DFT results

| compound | space group | case | theory | result | experimental value |
|---|---|---|---|---|---|
| In<sub>6</sub>Si<sub>5</sub> | R-3c | - | HSE06 | elastic constant C13 35.65 GPa; elastic constant C33 130.0 GPa; elastic constant C44 38.55 GPa; Poisson's ratio (Hill average) 0.244; longitudinal speed of sound in a polycrystal 4.670 km/s; transverse speed of sound in a polycrystal 2.718 km/s | - |
| Ga<sub>6</sub>Ca<sub>4</sub>O<sub>13</sub> | I-43m | - | r²SCAN | energy of formation -2.48 eV per atom | - |
| Sn<sub>2</sub>MgS<sub>3</sub> | Immm | - | HSE06 | calculated band gap 0.39 eV | - |
| TaN | I4<sub>1</sub>md | +0.8% biaxial strain parallel to (001) | SevenNet-l3i5 (machine-learned potential) | volume 11.1 Å³ per atom | unstrained TaN (P6/mmm): volume = 11.28 Å³/atom (diffraction) |